Simulation summary

As measured, ZnSe (F-43m) has an ionisation energy of 6.76 eV.
Task: estimate the HSE06@PBE result for the (10-10) surface of wurtzite ZnSe [P63mc] (3.5 Å film).
Answer: ionization potential 6.5 eV

Task: estimate the PBE result for an Ag substitutional on Ti (Ag<sub>Ti</sub>) in rhombohedral TiTa<sub>2</sub>NbC<sub>4</sub> [R3m, No. 160] (on 1 of 4 sublattice sites).
Answer: lattice constant a 3.164 Å, lattice constant c 30.96 Å, mean distance from the doped site to its 6 nearest neighbours 2.338 Å and change in volume per atom 1.792 %

Q: What does PBEsol give for Sc3Ga2Al3N8 [Pm]?
A: The formation energy is -1.3 eV/atom.

Q: What does PBEsol give for monoclinic PdAsP [Cc, No. 9]?
A: The formation energy is -0.3 eV/atom.

Q: What does PBEsol give for the (001) surface of alpha-NaVO3 [C2/c] (8.3 Å film)?
A: The mean distance to the nearest neighbour is 1.819 Å, the distance between the film's outermost nuclei is 7.888 Å and the shortest distance between two atoms is 1.623 Å.

Task: estimate the PBE result for a (100)-oriented surface of monoclinic Sc<sub>4</sub>O<sub>3</sub>Se<sub>2</sub>S [C2, No. 5] (13.2 Å thin film) (remark: doubtful: the cells may differ in a second way, such as a distortion that only some of them made, so their differences needn't come from the stated change).
Answer: ionization potential 5.1 eV

Q: What does LDA give for ThRhSi3 [I4mm]?
A: The density of states within about 0.2 eV of the Fermi level is 0.356 states/eV per atom.

Task: estimate the rev-vdW-DF2 result for a sheet of alpha-SnSe [Pnma] (2 layers).
Answer: mean distance to the nearest neighbour 2.744 Å, height between the outermost atoms 8.729 Å and mean spacing of the layers 5.816 Å

Q: What does BLYP give for a Re substitutional on Mo (Re<sub>Mo</sub>) in rhombohedral MoB<sub>2</sub> (x_Re = 12.5%)?
A: The density of states within about 0.4 eV of the Fermi level is 0.274 states/eV per atom.

In experiments on Cs2YAgCl6 (Fm-3m), a = 10.698 Å (cubic elpasolite (K2NaAlF6 type)).
Q: What does PBEsol give for cubic Cs<sub>2</sub>YAgCl<sub>6</sub> [Fm-3m, No. 225]?
A: The lattice constant a is 10.57 Å.

Task: estimate the PBE result for the (11-20) surface of GaInPSb [R3m] (6.4 Å film) (remark: doubtful: it includes the strain energy of another functional's geometry).
Answer: surface energy 0.5 J/m2

Q: What does r2SCAN give for rhombohedral Zr<sub>2</sub>Ti<sub>2</sub>CN<sub>3</sub> [R3m, No. 160]?
A: The lattice constant a is 3.152 Å and the lattice constant c is 30.77 Å.

Task: estimate the PET-OMat-S (machine-learned potential) result for tetragonal TiCuAl<sub>4</sub> [P4/nmm, No. 129].
Answer: formation energy 0.0 eV/atom

Q: What does r2SCAN give for a neutral Cu-on-Si antisite defect (Cu<sub>Si</sub>) in tetragonal ThCu<sub>2</sub>Si<sub>2</sub> [I4/mmm, No. 139] (25-atom cell, chemical potentials of the pure elements)?
A: The formation energy is 0.7 eV.

In experiments on Bi (R-3m), the smallest direct gap is 0.01 eV (semimetal, gap at L point, approximate).
Task: estimate the optB86b-vdW result for rhombohedral Bi [R-3m].
Answer: theoretical band gap 0.0 eV

Q: What does PBEsol give for a (11-20)-oriented surface of trigonal CuGaS<sub>2</sub> [P3m1, No. 156] (7.5 Å thin film)?
A: The electron affinity is 4.2 eV.

Task: estimate the PBEsol result for orthorhombic Al<sub>3</sub>P<sub>2</sub>Sb [Imm2, No. 44].
Answer: theoretical band gap 0.6 eV

Q: What does r2SCAN give for a (110)-oriented surface of orthorhombic MnFe<sub>2</sub>Ni<sub>3</sub> [Pmmm, No. 47] (8.1 Å thin film)?
A: The density of states within about 0.2 eV of the Fermi level is 0.689 states/eV per atom, the spin polarisation near the Fermi level is -51.35 % and the largest spin moment on one atom is 3.836 μB.

In experiments on bulk InSb (F-43m), the band gap is 0.16 eV.
Q: What does BLYP give for a (110)-oriented surface of InSb (9.4 Å thin film)?
A: The theoretical band gap is 0.6 eV.

Q: What does r2SCAN give for In3AlO6 [R3]?
A: The electron effective mass is 0.24 m_e.

Task: estimate the PBEsol result for A15 Zr3Sn [Pm-3n].
Answer: density of states within about 0.4 eV of the Fermi level 1.279 states/eV per atom

Q: What does HSE06 give for a Sn substitutional on vanadium (Sn<sub>V</sub>) (site 2 of 2) in a sheet of V<sub>2</sub>MoO<sub>8</sub> (on 1 of 6 sublattice sites)?
A: The theoretical gap between filled and empty levels is 2.798 eV, the net spin moment of the cell is 1 μB and the largest spin moment on one atom is 0.777 μB.

Q: What does PBE give for a (11-20)-oriented surface of hexagonal HfNbC<sub>2</sub> [P-6m2, No. 187] (9.6 Å thin film)?
A: The surface energy is 3.3 J/m2.

Q: What does r2SCAN give for monoclinic GeSiN<sub>2</sub>O [Cm, No. 8] (remark: doubtful: it includes the strain energy of another functional's geometry)?
A: The formation energy is -1.3 eV/atom.

Q: What does PBEsol give for a Hf substitutional on Ta (Hf<sub>Ta</sub>) in hexagonal ordered Ta<sub>0.4</sub>Nb<sub>0.6</sub>N [P-6m2, No. 187] (on 1 of 8 sublattice sites) (remark: doubtful: it includes the strain energy of another functional's geometry)?
A: The substitution energy is -0.3 eV.

Q: What does RPBE give for a S substitutional on N (S<sub>N</sub>) in rhombohedral ordered Sc<sub>0.5</sub>Ga<sub>0.5</sub>N [R-3m, No. 166] (on 1 of 14 sublattice sites)?
A: The theoretical widest gap near the Fermi level is 1.654 eV and the theoretical gap between filled and empty levels is 0.000 eV.

Q: What does PBEsol give for a (110)-oriented surface of zinc blende Sn<sub>0.5</sub>Ge<sub>0.5</sub> (H-terminated 4.3 Å slab)?
A: The distance between the film's outermost nuclei other than H is 2.102 Å and the shortest distance between two atoms other than H is 2.607 Å.

Task: estimate the MACE-MPA-0 (machine-learned potential) result for IrNiSi2 [Pmn21] (remark: without LO-TO splitting).
Answer: highest zone-center phonon 439 cm-1

Q: What does PBE give for the (0001) surface of AgCu3O2 [R-3m] (6.2 Å film)?
A: The electron affinity is 4.4 eV.

Task: estimate the PBE result for hexagonal AgAl [P-6m2, No. 187].
Answer: density of states within about 0.2 eV of the Fermi level 0.242 states/eV per atom and mean Fermi velocity 9.943 10⁵ m/s

Q: What does PBE give for a (010)-oriented surface of monoclinic Si<sub>2</sub>CGe [Cm, No. 8] (3.4 Å thin film)?
A: The ionization potential is 4.8 eV.

Task: estimate the PBE result for a (11-20)-oriented surface of trigonal Ga<sub>2</sub>AlAs<sub>2</sub>Sb [P3m1, No. 156] (10.4 Å thin film).
Answer: surface energy 0.5 J/m2